DFT results

GdGaAl3 [Fmm2] | PBEsol | a-axis lattice constant: 5.827 Å | b lattice parameter: 5.858 Å | lattice constant c: 11.24 Å | ρ: 5.330 g/cm3 | mean nearest-neighbor separation: 2.645 Å | average distance between Gd and its 16 nearest neighbours: 3.327 Å
Pb3CdSe3Te [#160] | HSE06 | a-axis lattice constant: 4.338 Å | lattice constant c: 42.50 Å | ρ: 7.903 g/cm3 | mean nearest-neighbor separation: 3.030 Å
NaCl-type gallium monotelluride | r²SCAN | a-axis lattice constant: 5.860 Å | ρ: 6.512 g/cm3 | mean nearest-neighbor separation: 2.930 Å | smallest first-neighbour distance of gallium: 2.930 Å | maximum distance from Ga to its first-shell neighbors: 2.930 Å [observed: GaTe (monoclinic, C2/m): density 5.44 g/cm³]
CuAgHgSnS4 [I-4], +2.25% biaxial strain in the (001) plane | r²SCAN | a-axis lattice constant: 5.866 Å | lattice constant c: 10.77 Å | ρ: 5.546 g/cm3 | mean nearest-neighbor separation: 2.387 Å | smallest first-neighbour distance of tin: 2.446 Å | maximum distance from Sn to its first-shell neighbors: 2.446 Å
TiFeNiAl [F-43m] | r²SCAN | a-axis lattice constant: 5.838 Å | ρ: 6.322 g/cm3 | mean nearest-neighbor separation: 2.528 Å
coesite (silicon(IV) oxide), +0.5% biaxial strain in the (010) plane | r²SCAN | a-axis lattice constant: 7.184 Å | b lattice parameter: 12.37 Å | lattice constant c: 7.170 Å | ρ: 2.881 g/cm3 | mean nearest-neighbor separation: 1.612 Å | smallest first-neighbour distance of silicon: 1.601 Å [observed: SiO2 (coesite (monoclinic), C2/c): a = 7.136, b = 12.369, c = 7.174 Å (single crystal, single-crystal X-ray diffraction, on the paper's own axes); unstrained SiO2 (α tridymite, C2/c): density 2270 kg/m³]
BeZnGe2N4 [I-4], at 4.5 GPa | r²SCAN | a-axis lattice constant: 4.318 Å | lattice constant c: 8.593 Å | ρ: 5.714 g/cm3 | mean nearest-neighbor separation: 1.826 Å | smallest first-neighbour distance of beryllium: 1.783 Å | maximum distance from Be to its first-shell neighbors: 1.783 Å
lutetium hafnium oxide (Lu2HfO5) [#15] | r²SCAN | a-axis lattice constant: 11.44 Å | b lattice parameter: 5.439 Å | lattice constant c: 7.555 Å | ρ: 9.319 g/cm3 | mean nearest-neighbor separation: 2.093 Å | cell angle beta (conventional cell): 112.6 °
Sc2ZrZn intermetallic [#99] | r²SCAN | a-axis lattice constant: 3.268 Å | lattice constant c: 8.109 Å | ρ: 4.726 g/cm3 | mean nearest-neighbor separation: 2.953 Å
α-elemental boron, -0.75% uniaxial strain along [11-20] | r²SCAN | a-axis lattice constant: 4.897 Å | lattice constant c: 12.52 Å | ρ: 2.497 g/cm3 | mean nearest-neighbor separation: 1.718 Å | smallest first-neighbour distance of boron: 1.666 Å | maximum distance from B to its first-shell neighbors: 2.015 Å [observed: B (β-rhombohedral, R-3m): density 2.34 g/cm³ (grown with N2, under 0.2 wt% N); unstrained B (α-rhombohedral, R-3m): a = 4.91, c = 12.57 Å]
MgHgGe2As4 [I-4], -2.4% uniaxial strain along [001] | r²SCAN | a-axis lattice constant: 6.014 Å | lattice constant c: 10.97 Å | ρ: 5.608 g/cm3 | mean nearest-neighbor separation: 2.484 Å | smallest first-neighbour distance of arsenic: 2.435 Å | maximum distance from As to its first-shell neighbors: 2.657 Å
BiAs3S6 [P21/m] | r²SCAN+D3(BJ) | a-axis lattice constant: 11.28 Å | b lattice parameter: 3.681 Å | lattice constant c: 11.50 Å | ρ: 4.596 g/cm3 | mean nearest-neighbor separation: 2.408 Å | cell angle beta (conventional cell): 108.8 °
potassium cadmium tin sulfide (K2CdSnS4) [#82], at 1 GPa | r²SCAN | a-axis lattice constant: 7.286 Å | lattice constant c: 8.331 Å | ρ: 3.286 g/cm3 | mean nearest-neighbor separation: 2.606 Å | smallest first-neighbour distance of cadmium: 2.525 Å | maximum distance from Cd to its first-shell neighbors: 2.525 Å [observed: K2CdSnS4 (monoclinic) at ambient pressure: density 3.209 g/cm³ (calculated from lattice parameters, X-ray)]
calcium magnesium antimonide (CaMgSb) [#139] | r²SCAN | a-axis lattice constant: 4.462 Å | lattice constant c: 16.14 Å | ρ: 3.849 g/cm3 | mean nearest-neighbor separation: 3.124 Å
InGa5Bi6 intermetallic [#156], -1% biaxial strain in the (0001) plane | r²SCAN | a-axis lattice constant: 4.505 Å | lattice constant c: 22.31 Å | ρ: 7.273 g/cm3 | mean nearest-neighbor separation: 2.757 Å | smallest first-neighbour distance of bismuth: 2.741 Å | maximum distance from Bi to its first-shell neighbors: 2.910 Å
orthorhombic perovskite strontium zirconium trioxide [#62] | r²SCAN | a-axis lattice constant: 5.839 Å | b lattice parameter: 8.209 Å | lattice constant c: 5.794 Å | ρ: 5.425 g/cm3 | mean nearest-neighbor separation: 2.184 Å | average distance between Zr and its 6 nearest neighbours: 2.101 Å [observed: a = 4.101 Å (perovskite, on the paper's own axes), density 5.48 g/cm³]
Rb2TiCl4Br2 [#139], +2.4% biaxial strain in the (001) plane | HSE06 | a-axis lattice constant: 7.496 Å | lattice constant c: 10.18 Å | ρ: 3.023 g/cm3 | mean nearest-neighbor separation: 2.678 Å | smallest first-neighbour distance of chlorine: 2.339 Å | maximum distance from Cl to its first-shell neighbors: 2.339 Å
In5SnSb3Te [#1], -2.4% uniaxial strain along [010] | r²SCAN | a-axis lattice constant: 6.622 Å | b lattice parameter: 7.870 Å | lattice constant c: 8.124 Å | ρ: 5.561 g/cm3 | mean nearest-neighbor separation: 2.811 Å | smallest first-neighbour distance of antimony: 2.814 Å
dicalcium stannate [#55], at 3 GPa | r²SCAN | a-axis lattice constant: 5.709 Å | b lattice parameter: 9.622 Å | lattice constant c: 3.247 Å | ρ: 4.895 g/cm3 | mean nearest-neighbor separation: 2.142 Å | smallest first-neighbour distance of calcium: 2.336 Å [observed: Ca2SnO4 (orthorhombic Pb2PtO4-type, Pbam): a = 5.75, b = 9.699, c = 3.266 Å (powder XRD, on the paper's own axes)]
Mg3Au2In [P4/mmm] | r²SCAN | a-axis lattice constant: 3.321 Å | lattice constant c: 10.41 Å | ρ: 8.409 g/cm3 | mean nearest-neighbor separation: 2.867 Å
SrAsH [P21/m], +1.6% biaxial strain in the (010) plane | HSE06 | a-axis lattice constant: 4.445 Å | b lattice parameter: 4.736 Å | lattice constant c: 6.577 Å | ρ: 3.957 g/cm3 | mean nearest-neighbor separation: 1.946 Å | smallest first-neighbour distance of strontium: 2.749 Å
rutile vanadium(IV) oxide [#136] | r²SCAN | a-axis lattice constant: 4.540 Å | lattice constant c: 2.830 Å | ρ: 4.721 g/cm3 | mean nearest-neighbor separation: 1.909 Å | average distance between V and its 6 nearest neighbours: 1.916 Å [observed: a = 4.551, c = 2.851 Å (rutile, 346 K), density 4.65 g/cm³ (C4 (rutile type))]
Nb6PtAl [Pm-3] | r²SCAN | a-axis lattice constant: 5.176 Å | ρ: 9.333 g/cm3 | mean nearest-neighbor separation: 2.647 Å
In3AlN2SbP [#8] | r²SCAN | a-axis lattice constant: 14.21 Å | b lattice parameter: 3.926 Å | lattice constant c: 6.708 Å | ρ: 5.531 g/cm3 | mean nearest-neighbor separation: 2.196 Å | cell angle beta (conventional cell): 117.6 °
ordered Mg0.25Zn0.25Cd0.25Hg0.25Se [#82] | HSE06 | a-axis lattice constant: 5.997 Å | lattice constant c: 11.96 Å | ρ: 5.548 g/cm3 | mean nearest-neighbor separation: 2.540 Å
Cs2TiF4Cl2 [#12], at 3 GPa | PBEsol | a-axis lattice constant: 10.46 Å | b lattice parameter: 6.692 Å | lattice constant c: 6.693 Å | ρ: 4.258 g/cm3 | mean nearest-neighbor separation: 2.251 Å | smallest first-neighbour distance of titanium: 1.858 Å
wurtzite aluminium arsenide [#186], -2.4% uniaxial strain along [0001] | r²SCAN | a-axis lattice constant: 4.023 Å | lattice constant c: 6.428 Å | ρ: 3.756 g/cm3 | mean nearest-neighbor separation: 2.435 Å | smallest first-neighbour distance of arsenic: 2.435 Å | maximum distance from As to its first-shell neighbors: 2.450 Å [observed: unstrained AlAs (phase not stated): density 3760 kg/m³ (4 K)]
AgBrCl [#11] | rVV10 | a-axis lattice constant: 6.707 Å | b lattice parameter: 3.732 Å | lattice constant c: 6.923 Å | ρ: 4.706 g/cm3 | mean nearest-neighbor separation: 2.565 Å | cell angle beta (conventional cell): 114.6 °
γ-InSe [R3m], -3% biaxial strain in the (0001) plane | r²SCAN+D3(BJ) | a-axis lattice constant: 3.902 Å | lattice constant c: 25.85 Å | ρ: 5.663 g/cm3 | mean nearest-neighbor separation: 2.617 Å | smallest first-neighbour distance of indium: 2.617 Å | maximum distance from In to its first-shell neighbors: 2.780 Å [observed: unstrained InSe (rhombohedral, R3m): a = 4.02, c = 25.05 Å, density 5.53 g/cm³]
ordered Cd0.75Hg0.25S0.5Te0.5 [#156], +2% uniaxial strain along [0001] | r²SCAN | a-axis lattice constant: 4.371 Å | lattice constant c: 14.71 Å | ρ: 5.847 g/cm3 | mean nearest-neighbor separation: 2.637 Å | smallest first-neighbour distance of cadmium: 2.557 Å | maximum distance from Cd to its first-shell neighbors: 2.870 Å
Ta2CN [#38] | r²SCAN | a-axis lattice constant: 5.871 Å | b lattice parameter: 9.134 Å | lattice constant c: 5.263 Å | ρ: 13.69 g/cm3 | mean nearest-neighbor separation: 2.099 Å
ordered Hf0.5Zr0.5SeTe [#10] | r²SCAN+D3(BJ) | a-axis lattice constant: 6.580 Å | b lattice parameter: 3.848 Å | lattice constant c: 6.701 Å | ρ: 6.689 g/cm3 | mean nearest-neighbor separation: 2.748 Å | cell angle beta (conventional cell): 92.43 °